Task: estimate the DFT (PBEsol) result for a (0001) slab of Zr4Ti3Ge2C6 (P63/mmc, hexagonal).
Answer: surface formation energy 1.39 J/m²

Task: estimate the r²SCAN+rVV10 result for Bi2Ni5Co4S8 (C2/m, monoclinic).
Answer: magnetization M 0.29 μB per atom

Q: What does DFT (r2SCAN) give for a (111) slab of IrSn3 (Cmce, orthorhombic)?
A: The electron work function is 4.30 eV.

Task: estimate the r²SCAN+rVV10 result for a (001) slab of Mg5Bi2Te2 (P42/nmc, tetragonal).
Answer: surface formation energy 0.48 J/m²

Task: estimate the DFT (r2SCAN) result for Sr2Gd5Sb3Te4 (I4/mmm, tetragonal).
Answer: formation energy from the elements -1.60 eV atom⁻¹

Task: estimate the DFT (r2SCAN) result for a neutral O vacancy in Ag3MgAlSiO6 (P-6c2, hexagonal).
Answer: vacancy-induced change in total magnetic moment 0.00 μB

Task: estimate the DFT (r2SCAN) result for a (0001) slab of NaU2Hf4P7 (P63/mmc, hexagonal).
Answer: surface formation energy 0.66 J/m²

Task: estimate the DFT (r2SCAN) result for Rb8Na3InAl4F24 (Pm-3m, cubic).
Answer: hole self-trapping energy 1.63 eV and single-particle level of the hole polaron measured from the VBM 3.26 eV

Task: estimate the DFT (r2SCAN) result for TlTa6S4 (P21/c, monoclinic).
Answer: V/N 21.0 Å3/atom

Task: estimate the DFT (r2SCAN) result for a (110) slab of Sc2V2O7 (Fd-3m, cubic).
Answer: surface formation energy 1.03 J/m²

Task: estimate the DFT (r2SCAN) result for LiSc3Zn4 (Im-3m, cubic).
Answer: density 4.69 g/cc, ΔE vs. competing phases 15 meV per atom, E_coh per atom 2.79 eV atom⁻¹ and density of states at the Fermi level 0.36 per eV per atom

Q: What does DFT (r2SCAN) give for La16Au23Al7SiI (P1, triclinic)?
A: The bulk modulus B_0 is 76 GPa.

Q: What does DD-RSH-CAM with spin-orbit coupling give for La2SiO4Te (Pbcm, orthorhombic)?
A: The calculated E_g is 3.45 eV.

Q: What does DFT (r2SCAN) give for the (0001) surface of BaLaCu4 (P6/mmm)?
A: The surface formation energy is 0.82 J/m².

Q: What does DFT (r2SCAN) give for BaSi2B2O8 (Pnma)?
A: The formation energy from the elements is -3.00 eV atom⁻¹.

Task: estimate the r²SCAN+rVV10 result for Rb2Te3 (Immm, orthorhombic).
Answer: V/N 39.0 Å3/atom
Measurements on Rb2Te3 (Pnma) find a volume of 40.83 Å³/atom (diffraction).